r2SCAN meta-GGA predicts that PtZn$_{2}$Cu (space group Cmmm, No. 65) has a density of electronic states g(E) within roughly 0.2 eV on either side of the Fermi level of 0.296 states/eV per atom, a mean magnitude of the group velocity on the Fermi surface of 8.486 10⁵ m/s, a direction-averaged Drude plasma frequency of 7.162 eV and a ρ$_{0λ}$ averaged over transport directions of 9.860 10⁻¹⁶ Ω m².
PET-OMAD-S (machine-learned potential) gives LuRu (space group Pm$\bar{3}$m, No. 221) a cell volume per atom of 17.8 A^3/atom. Experimentally, it has a volume of 18.45 Å³/atom (diffraction).